{"compound": "ordered Zr0.5Ti0.5CrGe", "space_group": "P-62m, no. 189", "system": "double counting: fixed, kelvin: 600", "method": "PBEsol+DMFT at 600 K with a fixed double counting", "magnetic-ion contribution to the states at the poorer edge of the DMFT gap (0 if there is no gap or a wide band sets it) [%]": 0.0}
{"compound": "Ag2BaSnS4", "space_group": "I222", "experimental value": "volume 24.78 Å³/atom (diffraction)", "method": "r2SCAN+rVV10", "atomic volume [Å3/atom]": 24.7}
{"compound": "LuRe2", "space_group": "Fd-3m, no. 227", "method": "r2SCAN", "shear modulus G [GPa]": 65.9, "elastic modulus [GPa]": 180}
{"compound": "CdCl2-type NiCl2", "space_group": "R-3m", "method": "a test of r2SCAN+U+rVV10's magnetic order (no splitting calculated)", "HSE06 mean altermagnetic band splitting [eV]": 0.000}
{"compound": "Ba2YGaTe5", "space_group": "Cmc21", "method": "r2SCAN+rVV10", "ΔHf [eV/atom]": -1.55}
{"compound": "Ac2Ni2Sn", "space_group": "Immm, no. 71", "method": "r2SCAN", "shear modulus G [GPa]": 24, "elastic modulus [GPa]": 65}
{"compound": "Cr2GeAsO8", "space_group": "Imm2", "method": "r2SCAN", "magnetic moment per atom [μB per atom]": 0.00}
{"compound": "TiCoB3", "space_group": "Imma, no. 74", "method": "r2SCAN", "volumetric mass density [g/cm3]": 5.66, "E_hull (compound itself excluded from the hull) [meV atom⁻¹]": 39, "atomisation energy per atom [eV/atom]": 6.34, "total DOS at the Fermi energy [per eV per atom]": 0.26}
{"compound": "Hg3Te2Se", "space_group": "C2, no. 5", "method": "r2SCAN", "magnetic moment per atom [μB per atom]": 0.00}
{"compound": "RbLi2CuS2", "space_group": "I4/mmm", "method": "r2SCAN, on the structure from r2SCAN+rVV10", "high-frequency dielectric constant calculated with r2SCAN": 3.83}
{"compound": "LiTaSiO5", "space_group": "C2/c, no. 15", "method": "r2SCAN", "volumetric mass density [g/cm3]": 5.14, "atomisation energy per atom [eV/atom]": 6.53}
{"compound": "Mn3Ni2Al", "space_group": "Cmmm, no. 65", "method": "r2SCAN", "magnetic moment per atom [μB per atom]": 2.17}
{"compound": "LiAs2O3Cl", "space_group": "Cm", "method": "r2SCAN+rVV10", "E_hull (compound itself excluded from the hull) [meV atom⁻¹]": 19}
{"compound": "Li4VO4F", "space_group": "P21", "method": "G₀W₀@r2SCAN, before the exciton", "calculated Eg (G0W0, no excitonic correction) [eV]": 7.26}
{"compound": "CaHgSi", "space_group": "P6_3/mmc, no. 194", "method": "r2SCAN+rVV10", "ΔHf [eV/atom]": -0.46}
{"compound": "EuRh2Sb", "space_group": "Cmcm, no. 63", "method": "PBEsol", "energy to promote an f electron to empty band states (Hubbard-I limit) [eV]": 6.4}
{"compound": "Ba2Pb", "space_group": "Fm-3m", "method": "PBE", "magnetic moment per atom [μB per atom]": 0.00}
{"compound": "TiWFe2B2", "space_group": "P-62m, no. 189", "method": "r2SCAN", "volumetric mass density [g/cm3]": 9.76, "E_hull (compound itself excluded from the hull) [meV atom⁻¹]": 85, "atomisation energy per atom [eV/atom]": 6.20, "total DOS at the Fermi energy [per eV per atom]": 0.41}
{"compound": "KCuZrS3", "space_group": "Cmcm, no. 63", "method": "r2SCAN", "volumetric mass density [g/cm3]": 3.71, "atomisation energy per atom [eV/atom]": 4.71}
{"compound": "Nb4SnB4", "space_group": "Immm, no. 71", "method": "PBE", "magnetic moment per atom [μB per atom]": 0.00}
{"compound": "Tl2BeGeTe4", "space_group": "I-42m, no. 121", "method": "r2SCAN+rVV10", "atomic volume [Å3/atom]": 29.5}
{"compound": "CsN3", "space_group": "C2/m, no. 12", "method": "r2SCAN", "atomic volume [Å3/atom]": 21.3}
{"compound": "Mg4CdSeS4", "space_group": "I-4", "method": "HSE06", "calculated smallest valence-to-conduction band separation at the same k-point [eV]": 3.77}
{"compound": "Cs4HgBi2", "space_group": "R-3m, no. 166", "method": "the RPA on the volume (on PBEsol's orbitals)", "V0 (RPA) [Å3/atom]": 55.29}
{"compound": "Fe4RhPd3", "space_group": "C2/m, no. 12", "method": "r2SCAN", "atomic volume [Å3/atom]": 13.7}
{"compound": "LiHSO4", "space_group": "P1", "method": "DD-RSH-CAM", "calculated Eg [eV]": 11.56}
{"compound": "ordered LiGa0.5Al0.5Te2", "space_group": "I-4, no. 82", "method": "HSE06", "calculated smallest valence-to-conduction band separation at the same k-point [eV]": 2.90}
{"compound": "Ta3BeN", "space_group": "Cmcm, no. 63", "system": "wavelength: 633, thickness: 10", "method": "r2SCAN, from the optical spectrum", "plasma frequency of the conduction electrons [eV]": 3.55}
{"compound": "PdAu2Bi3", "space_group": "P6_322, no. 182", "method": "r2SCAN", "volumetric mass density [g/cm3]": 12.66, "atomisation energy per atom [eV/atom]": 3.08, "total DOS at the Fermi energy [per eV per atom]": 0.394}
{"compound": "Fr3InCl6", "space_group": "R-3c, no. 167", "method": "DD-RSH-CAM with spin-orbit coupling", "calculated Eg^dir − Eg (DD-RSH-CAM) [eV]": 0.00}
{"compound": "TlHgSbTe3", "space_group": "R-3m", "method": "r2SCAN+rVV10", "ΔHf [eV/atom]": -0.17}
{"compound": "Rb2AuI", "space_group": "P4/mmm", "method": "r2SCAN", "ΔHf [eV/atom]": -0.98}